Crystal & Symmetry & Case & measured & Functional & Remark & Result \\
\hline
MoSeTe & P3m1 & - & - & HSE06@PBE & doubtful: the step to a band edge, which was taken from another method's bands, may not hold here & theoretical energy band gap 0.79 eV \\
β-Si3N4 & P63/m, no. 176 & -3% axial strain in the [1-100] direction & - & CHGNet 0.3.0 (machine-learned potential) & - & lowest ω_opt(Γ) (< 0 if imaginary) 135.7 cm-1 \\
NbN & Fm-3m, no. 225 & constrained to the ZrN lattice & unstrained NbN (Fm-3m): bulk modulus = 292 GPa (single crystal, from measured single-crystal elastic constants) & DFT-PBEsol & - & bulk modulus 191 GPa \\
HgSiNP & P3m1, no. 156 & +1.5% axial strain in the [11-20] direction & - & rSCAN & - & atomic volume 17.4 Å3/atom \\
H2CdO2 & P-3m1, no. 164 & -1% axial strain in the [0001] direction & unstrained H2CdO2 (CdI2 type, P-3m1): a = 3.48, c = 4.67 Å; unstrained H2CdO2 (P-3m1): density = 4.79 g/cm³ (given as specific gravity) & PBE+D3(BJ) & - & lattice constant a 3.558 Å; unit cell dimension c 4.537 Å; crystallographic density D_x 4.887 g/cm3; average distance from each atom to its closest neighbor 1.247 Å; smallest first-neighbour distance of cadmium 2.331 Å; longest Cd bond length in the first coordination shell 2.331 Å \\
B6Sb & R-3m & - & - & DFT (LDA) & - & average electronic part of the relative permittivity 8.434; zero-frequency electronic refractive index (directional average) 2.904; double refraction (n_e − n_o) 0.089 \\
WRu3 & Pmmm & - & - & DFT (LDA) & - & E_f 0.07 eV per atom \\
Al4HfBa & F-43m, no. 216 & -1% equibiaxial strain in (111) & - & DFT-PBE & - & near-Fermi-level density of states (DOS, window half-width ≈ 0.2 eV) 0.720 states/eV per atom; total energy per atom referenced to zero strain 1.528 meV atom⁻¹; mean biaxial stress (tension positive) -1.116 GPa \\
cubic AlLaO3 & - & +3% equibiaxial strain in (110) & unstrained AlLaO3 (perovskite, R-3c): density = 6.532 g/cm³ (from unit-cell volume) & DFT-PBEsol & - & crystallographic density D_x 6.338 g/cm3; average distance from each atom to its closest neighbor 2.054 Å; smallest first-neighbour distance of lanthanum 2.626 Å; longest La bond length in the first coordination shell 2.747 Å; out-of-plane strain ε_⊥ for the (110) orientation -1.505 % \\
fluorite-type CoSi2 & - & +1% axial strain in the [111] direction & unstrained CoSi2 (CaF2 type, Fm-3m): density = 4.92 g/cm³; unstrained CoSi2 (cubic, Fm-3m): a = 5.364 Å & DFT-PBE & - & lattice constant a 5.366 Å; crystallographic density D_x 4.949 g/cm3; average distance from each atom to its closest neighbor 2.321 Å; smallest first-neighbour distance of cobalt 2.321 Å; longest Co bond length in the first coordination shell 2.331 Å; mean lateral strain ε_lat -0.282 % \\
Sn2RbCsCl6 & P4/mmm, no. 123 & - & - & DFT-PBE & - & crystallographic density D_x 3.123 g/cm3; average distance from each atom to its closest neighbor 3.033 Å; lattice constant a 5.622 Å; unit cell dimension c 11.25 Å; average distance from the Cl site to its 2 nearest neighbors 2.812 Å \\
Mo2W2Ta & C2/m, no. 12 & +0.8% equibiaxial strain in (001) & - & DFT-r2SCAN & - & atomic volume 16.3 Å3/atom \\
SnVSe4 & P3m1, no. 156 & -1% equibiaxial strain in (0001) & - & PBE+D3(BJ) & - & out-of-plane strain ε_⊥ for the (0001) orientation 0.981 % \\
Zn3CdMg2Te6 & P3m1, no. 156 & - & - & PET-MAD-S 1.6 (machine-learned potential) & without LO-TO splitting & highest optical phonon frequency at Γ 295 cm-1 \\
SnBaSc2O6 & R3, no. 146 & - & - & DFT-r2SCAN & doubtful & hole eff. mass (directional harmonic avg.) 2.340 mₑ \\
K2ClBr & R-3m, no. 166 & -1% equibiaxial strain in (0001) & - & DFT (LDA) & - & theoretical direct gap E_g,dir 4.264 eV \\
Cr2Cs6O5 & Cm, no. 8 & - & - & DFT-PBE & - & smallest first-neighbour distance of chromium 1.786 Å; longest Cr bond length in the first coordination shell 1.854 Å \\
NbV2MoO6 & R3 & - & - & optB86b-vdW & doubtful & near-Fermi-level density of states (DOS, window half-width ≈ 0.2 eV) 0.574 states/eV per atom; spin polarization P close to the Fermi level -18.55 %; largest atomic spin magnetic moment 1.295 μ_B \\
Hg2SnSe2Te & Immm, no. 71 & - & - & DFT-PBEsol & - & near-Fermi-level density of states (DOS, window half-width ≈ 0.2 eV) 0.259 states/eV per atom \\
CaZn3O4 & Amm2 & -2% biaxial strain in the (010) plane & - & DFT-PBEsol & - & hole eff. mass (directional harmonic avg.) 0.754 mₑ; total energy per atom referenced to zero strain 6.559 meV atom⁻¹; mean biaxial stress (tension positive) -3.802 GPa \\
NaAsNI & R3m, no. 160 & - & - & PET-MAD-S 1.6 (machine-learned potential) & - & E_f 0.05 eV per atom \\
Au2Hf & I4/mmm, no. 139 & - & - & DFT-PBEsol & - & lowest ω_opt(Γ) (< 0 if imaginary) 98.74 cm-1 \\
GeSiO4 & P63mc, no. 186 & - & - & DFT-PBEsol & doubtful & hole eff. mass (directional harmonic avg.) 1.820 mₑ \\
demicheleite-(Cl) (BiSCl) & - & -3% axial strain in the [010] direction & unstrained BiSCl (Pnma): volume = 25.33 Å³/atom (diffraction) & DFT (LDA) & - & atomic volume 23.5 Å3/atom \\
ZrTiO4 & P2/c & - & - & rigid-ion Morse (force field) & - & lowest ω_opt(Γ) (< 0 if imaginary) 157.2 cm-1 \\
cubic CaZrO3 & Pm-3m & - & volume = 12.99 Å³/atom (diffraction) & PET-OMAD-S (machine-learned potential) & - & atomic volume 13.7 Å3/atom \\
Ta2HfC3 & P-3m1, no. 164 & -1% axial strain in the [1-100] direction & - & DFT-PBE & - & near-Fermi-level density of states (DOS, window half-width ≈ 0.2 eV) 0.270 states/eV per atom; total energy per atom referenced to zero strain 1.769 meV atom⁻¹; uniaxial stress σ (positive in tension) -5.029 GPa \\
Al3Ta3N8 & Pm & +1.5% biaxial strain in the (001) plane, other dimensions held & - & MACE-MPA-0 (machine-learned potential) & - & total energy per atom referenced to zero strain 4.278 meV atom⁻¹; mean biaxial stress (tension positive) 3.296 GPa \\
Cr2GaCuSe6 & R3, no. 146 & - & - & SevenNet-0 (machine-learned potential) & doubtful: it relaxed to a cell whose proportions differ from the given one's by over 8% & E_f -0.42 eV per atom \\
Pb5S3Te2 & R-3m, no. 166 & +0.8% equibiaxial strain in (0001) & - & DFT-PBEsol & - & out-of-plane strain ε_⊥ for the (0001) orientation -0.893 % \\
hexagonal K2CO3 & - & - & - & HSE06@PBE & - & theoretical direct gap E_g,dir 5.083 eV \\
SiGe & Pmma, no. 51 & - & - & GFN1-xTB (tight binding) & - & atomic volume 23.1 Å3/atom \\